Simulation summary

crystal & space group & system & theory & remark & result & measured \\
\hline
NiAs-type CuSn(0001) slab & - & Sn-terminated, with Cu beneath & r2SCAN meta-GGA & - & vacuum work function 4.45 eV & - \\
Cu2Cd0.25Mn0.75SnS4 & I-42m & chemically disordered alloy & r2SCAN meta-GGA & - & mean absolute spin magnetic moment within Mn atomic spheres 4.16 μ_B & - \\
V8GaC4(001) slab & C2/m & terminated by half a layer of Ga, with V beneath & r2SCAN meta-GGA & - & mean tensile surface stress (τ11 + τ22)/2 1.3 N/m & - \\
W0.75Mo0.25Se2 & P63/mmc & chemically disordered alloy & r2SCAN+rVV10 & - & ΔH_mix -1.0 meV atom⁻¹; regular solution parameter Ω -0.016 eV per shared site; theoretical density 8.56 g/cm3; deviation from Vegard's law, (V − V_Vegard)/V_Vegard 0.0 % & - \\
V2O5 & C2/m & interstitial H atom, Δμ from equilibrium with the host's decomposition products & r2SCAN+rVV10 with HSE06 band edges & - & formation energy in the 0 charge state with the Fermi level at the valence band maximum 0.42 eV & - \\
Li2EuGeS4 & I-42m & (100) surface, ending in 2 S over Li2EuGe, from the bulk band edges & r2SCAN meta-GGA & - & EA 4.32 eV & - \\
GaN & - & diffusion of interstitial S, charge state 0 & HSE06 hybrid DFT & - & E_mig within the (0 0 1) plane 1.27 eV & - \\
hexagonal La2O3 & P-3m1 & N on O's site next to a vacancy of La & HSE06 hybrid DFT & shallow levels aren't counted & q_min (most negative stable charge) -4 e & - \\
BeO & P42/mnm & C on O's site, in the growth that favours it most & r2SCAN with HSE06 band edges & - & formation energy in the +3 charge state with the Fermi level at the valence band maximum -0.68 eV; formation energy in the +1 charge state with the Fermi level at the valence band maximum 2.22 eV; formation energy in the 0 charge state with the Fermi level at the valence band maximum 5.00 eV; formation energy in the -1 charge state with the Fermi level at the valence band maximum 9.37 eV; formation energy in the -2 charge state with the Fermi level at the valence band maximum 14.41 eV & - \\
YBiOS2 & P4/nmm & - & HSE06 hybrid DFT & - & calculated energy band gap of an isolated layer 1.15 eV & - \\
PtGeSe(010) slab & Pca21 & Se-terminated, with Pt beneath, from the bulk band edges & r2SCAN meta-GGA & - & EA 5.14 eV & - \\
Ga3AlP4 & I-42m & (102) surface, ending in Ga3AlP4 over Ga3AlP4, from the bulk band edges & r2SCAN meta-GGA & - & EA 3.75 eV & - \\
Co2V2O5(SeO3)2 & P21/m & - & r2SCAN+U & - & volume 13.1 Å³/atom & volume 13.02 Å³/atom (292 K, diffraction) \\
YPdGa2 & Cmcm & (010) surface, ending in Y over 2 Ga & r2SCAN meta-GGA & - & mean tensile surface stress (τ11 + τ22)/2 0.9 N/m & - \\
RbTmO2 & R-3m & interstitial H atom, under the most favorable growth conditions for the defect & r2SCAN with HSE06 band edges & - & formation energy in the +1 charge state with the Fermi level at the valence band maximum -1.39 eV; formation energy in the -1 charge state with the Fermi level at the valence band maximum 5.85 eV & - \\
Ca3Al3NbSi2O14 & P321 & Li on Ca's site & r2SCAN with HSE06 band edges & - & E(0/1-) - E_VBM 1.83 eV; E_CBM - E(0/1-) 3.76 eV & - \\